Q: What does r²SCAN give for FeIr2Ga3 [P4/mmm, No. 123] (cell parameters taken from FeCo2Ga3) (remark: doubtful: it relaxed to a cell whose proportions differ from the given one's by over 8%)?
A: The density of states within about 0.2 eV of the Fermi level is 0.359 states/eV per atom, the shear modulus (Hill average) is 112.8 GPa, the Young's modulus (Hill average) is 304.1 GPa, the elastic constant C11 is 594.6 GPa, the elastic constant C12 is 199.1 GPa and the elastic constant C13 is 305.5 GPa.

Q: What does LDA give for IrAl8 [I4/mmm, No. 139] (external pressure of 20 GPa)?
A: The density of states within about 0.2 eV of the Fermi level is 0.394 states/eV per atom.

Task: estimate the SCAN result for AuAg4CuSn4 [Pm, No. 6] (external pressure of 1 GPa).
Answer: density of states within about 0.2 eV of the Fermi level 0.293 states/eV per atom

Task: estimate the HSE12s result for Ti4O5 [I4/m, No. 87] ((001) biaxial strain, ε = +2%).
Answer: density of states within about 0.2 eV of the Fermi level 0.231 states/eV per atom, energy relative to the unstrained cell 11.52 meV/atom and mean in-plane stress, positive in tension 8.983 GPa

Q: What does LDA give for cubic Mn3Ga [Fm-3m, No. 225]?
A: The density of states within about 0.2 eV of the Fermi level is 1.162 states/eV per atom, the mean Fermi velocity is 1.662 10⁵ m/s, the spin polarisation near the Fermi level is 81.67 % and the largest spin moment on one atom is 1.968 μB.
In experiments on Mn3Ga (I4/mmm), the ordered moment is 3 μB (powder, for Mn, neutron diffraction).

Q: What does r2SCAN+rVV10 give for a sheet of WMo2ReS8 (+2% uniaxial strain along a shortest lattice vector)?
A: The density of states within about 0.2 eV of the Fermi level is 0.244 states/eV per atom.

Task: estimate the HSE06 result for PbSnZnSe3 [I4mm, No. 107] (external pressure of 4 GPa) (remark: doubtful: the average over energy may be far from the value at the Fermi level itself, and can even change the other way).
Answer: density of states within about 0.2 eV of the Fermi level 0.069 states/eV per atom

Q: What does LAK give for HfPdSb [P-62m, No. 189]?
A: The density of states within about 0.2 eV of the Fermi level is 0.737 states/eV per atom.